1. Bi1 Br1 S1 in P3m1: LDA theoretical band gap 1.52 eV [experiment: Bi1 Br1 S1 (Pnma): band gap 1.95 eV (experimental value quoted from Springer Materials)]
2. Bi1 Ca1 Na1 in F-43m: r2SCAN50 theoretical band gap 3.43 eV
3. Ag1 Ga1 Se2 in P-4m2, +2.4% uniaxial strain along [110], other dimensions held: GW (G₀W₀@r2SCAN) theoretical band gap 0.72 eV [experiment: unstrained Ag1 Ga1 Se2 (I-42d): band gap 1.76 eV (powder, room-temperature reflectance)]
4. O1 Rb2 in P-3m1: PBE0 theoretical band gap 1.77 eV
5. Fe4Co2Al3Si3 in Imm2: HSE06 theoretical band gap 0.00 eV
6. Cd1 Se4 Zn3 in P-43m: HSE06 theoretical band gap 2.06 eV [experiment: Cd1 Se4 Zn3 (alloy, F-43m): band gap 2.46 eV (film, 15 K, photoluminescence)]
7. Ba2 O6 Pt1 Ti1 in Fm-3m, on the lattice of Ba2ZrPtO6: r²SCAN theoretical band gap 0.97 eV
8. Ba1 Fe2 P4 Rh2 Sr1 in C222: rev-vdW-DF2 theoretical band gap 0.00 eV
9. Br3 Ca3 P1 in Pm-3m, -1.5% uniaxial strain along [001], other dimensions held: HSEsol theoretical band gap 2.44 eV
10. Hf1 N2 O1 Zr1 in I4mm, at 6 GPa: LDA theoretical band gap 1.69 eV
11. Ba2Ga2O5 in C2/m: HSE06 theoretical band gap 4.53 eV
12. Be2 Hg2 S1 Te3 in Pmm2, -3% biaxial strain in the (001) plane: r2SCAN0 theoretical band gap 1.77 eV